Simulation summary

At the r²SCAN level, the Ag_{Cu} defect in rhombohedral Ba₂IrCu (No. 160) (1-in-7 replacement) shows a lattice parameter a of 4.425 angstrom, a lattice constant c of 25.39 angstrom, an average of the 3 shortest interatomic distances from the doping site of 2.721 angstrom and a per-atom volume change ΔV/V0 of 1.550 %.
At the r²SCAN level, the Zr_{Hf} defect (site 1 of 2) in tetragonal CaHf₃Pd₁₂ (No. 123) (1-in-6 replacement) shows a lattice parameter a of 4.002 angstrom, a lattice constant c of 16.10 angstrom, an average of the 12 shortest interatomic distances from the doping site of 2.820 angstrom and a per-atom volume change ΔV/V0 of 0.179 %.
At the r²SCAN level, the Ni_{Cu} defect in tetragonal copper aluminium ditelluride (CuAlTe₂) (No. 122) (1-in-8 replacement) shows a lattice parameter a of 6.032 angstrom, a lattice constant c of 12.00 angstrom, an average of the 4 shortest interatomic distances from the doping site of 2.530 angstrom and a per-atom volume change ΔV/V0 of -0.410 %.
At the r²SCAN level, Sn5Ge4Si (Cm) shows a lattice parameter a of 14.28 angstrom, a unit-cell edge length b of 4.306 angstrom and a lattice constant c of 10.54 angstrom.
At the r²SCAN level, Ca substituting for Mg in Mg2AuAg (Fm-3m) (1 in 16) shows a lattice parameter a of 6.611 angstrom, an average of the 8 shortest interatomic distances from the doping site of 2.973 angstrom and a per-atom volume change ΔV/V0 of 2.359 %.
According to r²SCAN, the Si_{Ga} defect (site 3 of 8) in monoclinic ordered GaAs₀.₈₇₅Sb₀.₁₂₅ (No. 6) (1-in-16 replacement) has a lattice parameter a of 9.579 angstrom, a unit-cell edge length b of 4.092 angstrom, a lattice constant c of 9.587 angstrom, an average of the 4 shortest interatomic distances from the doping site of 2.398 angstrom and a per-atom volume change ΔV/V0 of 0.015 %.
At the HSE06 level, the Tl_{In} defect (4-fold site) in brownmillerite barium indium oxide (doped with 25% thallium) shows a lattice parameter a of 16.85 angstrom, a unit-cell edge length b of 6.118 angstrom, a lattice constant c of 5.979 angstrom, an average of the 4 shortest interatomic distances from the doping site of 2.149 angstrom and a per-atom volume change ΔV/V0 of 0.807 %.
According to r2SCAN+D3(BJ), trigonal ordered HfTaS₂.₅Se₁.₅ (No. 156) has a lattice parameter a of 3.545 angstrom and a lattice constant c of 24.06 angstrom.
At the GGA-PBEsol level, monoclinic PdAu₅ (No. 10) (remark: doubtful: the k-mesh, or the interpolation on it, may be too coarse) shows a lattice parameter a of 4.080 angstrom, a unit-cell edge length b of 4.006 angstrom, a lattice constant c of 6.387 angstrom and an average nearest-neighbour interatomic distance of 2.831 angstrom.
According to r²SCAN, the Ga_{Pd} defect in rhombohedral PdPbF₆ (No. 166) (1-in-4 replacement) has a lattice parameter a of 7.245 angstrom, a lattice constant c of 6.962 angstrom, an average of the 6 shortest interatomic distances from the doping site of 1.896 angstrom and a per-atom volume change ΔV/V0 of -1.461 %.
According to r²SCAN, Ta2Nb5V5 (P2/m) has a lattice parameter a of 5.594 angstrom, a unit-cell edge length b of 4.398 angstrom, a lattice constant c of 7.890 angstrom, a density of 9.250 g/cm³, an average nearest-neighbour interatomic distance of 2.706 angstrom and an angle β between the conventional lattice vectors a and c of 90.63 °.
At the r²SCAN level, Ta2VPd9 (P4/mmm) (remark: not the ground state) shows a lattice parameter a of 3.935 angstrom and a lattice constant c of 11.76 angstrom.
At the r²SCAN level, rhombohedral PdPt₂Sb₂ (No. 166) shows a lattice parameter a of 4.033 angstrom and a lattice constant c of 21.25 angstrom.
At the r²SCAN level, trigonal In₄N₃P (No. 156) shows a lattice parameter a of 3.678 angstrom and a lattice constant c of 12.15 angstrom.
According to r²SCAN, tetragonal Ta₄FePt (No. 124) has a lattice parameter a of 6.207 angstrom and a lattice constant c of 5.144 angstrom.
According to r²SCAN, the Ag_{Cu} defect in tetragonal Cu₂InFeSe₄ (No. 121) (1-in-8 replacement) has a lattice parameter a of 5.734 angstrom, a lattice constant c of 11.31 angstrom, an average of the 4 shortest interatomic distances from the doping site of 2.602 angstrom and a per-atom volume change ΔV/V0 of 1.607 %.
When C (P63/mmc) is measured, a = 2.46, c = 6.708 Å (2H graphite). According to r2SCAN+rVV10, hexagonal graphite (carbon) has a lattice parameter a of 2.455 angstrom and a lattice constant c of 6.674 angstrom.
At the r²SCAN level, the Co_{Ti} defect in Ti₂InN MAX phase (1-in-16 replacement) shows a lattice parameter a of 3.075 angstrom, a lattice constant c of 13.93 angstrom, an average of the 3 shortest interatomic distances from the doping site of 2.199 angstrom and a per-atom volume change ΔV/V0 of -0.315 %.
According to GGA-PBEsol, HfIrCoGa (F-43m) has a lattice parameter a of 6.140 angstrom, a density of 14.33 g/cm³, an average nearest-neighbour interatomic distance of 2.659 angstrom and an average nearest-neighbor distance around Ir (CN = 8) of 2.659 angstrom.
At the r²SCAN level, the Zn_{Ga} defect in trigonal GaBAs₂ (No. 156) (1-in-9 replacement) shows a lattice parameter a of 3.653 angstrom, a lattice constant c of 6.206 angstrom, an average of the 4 shortest interatomic distances from the doping site of 2.352 angstrom and a per-atom volume change ΔV/V0 of -0.780 %.
At the r²SCAN level, monoclinic Co₄PtNi₈ (No. 12) shows a lattice parameter a of 7.900 angstrom, a unit-cell edge length b of 3.501 angstrom, a lattice constant c of 10.39 angstrom, a density of 10.44 g/cm³, an average nearest-neighbour interatomic distance of 2.453 angstrom and an angle β between the conventional lattice vectors a and c of 93.88 °.
According to r²SCAN, Zn substituting for Al (next to 2 Al, 3 Mg and 6 Zr) in MgZrAl (P-62m) (1 in 9) has a lattice parameter a of 7.870 angstrom, a lattice constant c of 3.322 angstrom, an average of the 11 shortest interatomic distances from the doping site of 2.983 angstrom and a per-atom volume change ΔV/V0 of -0.395 %.
According to GGA-PBEsol, Fe substituting for V in Zr2VCN2 (P3m1) (1 in 4) has a lattice parameter a of 3.181 angstrom, a lattice constant c of 7.509 angstrom, an average of the 6 shortest interatomic distances from the doping site of 2.183 angstrom and a per-atom volume change ΔV/V0 of 0.754 %.
At the GGA-PBEsol level, a thin film exposing the (110) face of W₂IrRh (≈8-Å-thick layer) shows a lattice parameter a of 3.872 angstrom, a unit-cell edge length b of 7.785 angstrom, an average nearest-neighbour interatomic distance of 2.637 angstrom and a separation of the outermost nuclei along the surface normal of 5.683 angstrom.
According to r²SCAN, tetragonal V₄N₃ (No. 139) has a lattice parameter a of 4.061 angstrom, a lattice constant c of 7.959 angstrom, a density of 6.219 g/cm³, an average nearest-neighbour interatomic distance of 2.006 angstrom and a minimum distance between any two atoms of 1.990 angstrom.
At the r²SCAN level, rhombohedral Cd₅HgSSe₅ (No. 146) shows a lattice parameter a of 7.472 angstrom and a lattice constant c of 21.11 angstrom.
At the r²SCAN level, tetragonal Ti₃InAl₂ (No. 123) shows a lattice parameter a of 2.883 angstrom, a lattice constant c of 12.28 angstrom, a density of 5.084 g/cm³, an average nearest-neighbour interatomic distance of 2.819 angstrom and a minimum distance between any two atoms of 2.801 angstrom.
In the lab, YbAl2Si2 (P-3m1) shows a = 4.144, c = 6.915 Å (295 K, powder X-ray diffraction). At the r²SCAN level, trigonal YbAl₂Si₂ (No. 164) shows a lattice parameter a of 4.138 angstrom and a lattice constant c of 6.773 angstrom.
At the GGA-PBEsol level, the Co_{Ta} defect in M'-gadolinium orthotantalate (1-in-4 replacement) shows a lattice parameter a of 5.112 angstrom, a unit-cell edge length b of 5.455 angstrom, a lattice constant c of 5.296 angstrom, an average of the 6 shortest interatomic distances from the doping site of 1.890 angstrom and a per-atom volume change ΔV/V0 of -1.887 %.
According to r²SCAN, the Sn_{Sc} defect (site 3 of 3) in monoclinic scandium sesquioxide (1-in-12 replacement) has a lattice parameter a of 13.28 angstrom, a unit-cell edge length b of 3.202 angstrom, a lattice constant c of 8.019 angstrom, an average of the 6 shortest interatomic distances from the doping site of 2.087 angstrom and a per-atom volume change ΔV/V0 of 0.985 %.
According to r²SCAN, cubic Cr₄CoGaS₈ (No. 216) has a lattice parameter a of 9.936 angstrom.
According to r²SCAN, Li substituting for Al in Pt2CuAl (P4/mmm) (12.5% Li) has a lattice parameter a of 3.969 angstrom, a lattice constant c of 3.477 angstrom, an average of the 12 shortest interatomic distances from the doping site of 2.701 angstrom and a per-atom volume change ΔV/V0 of -0.412 %.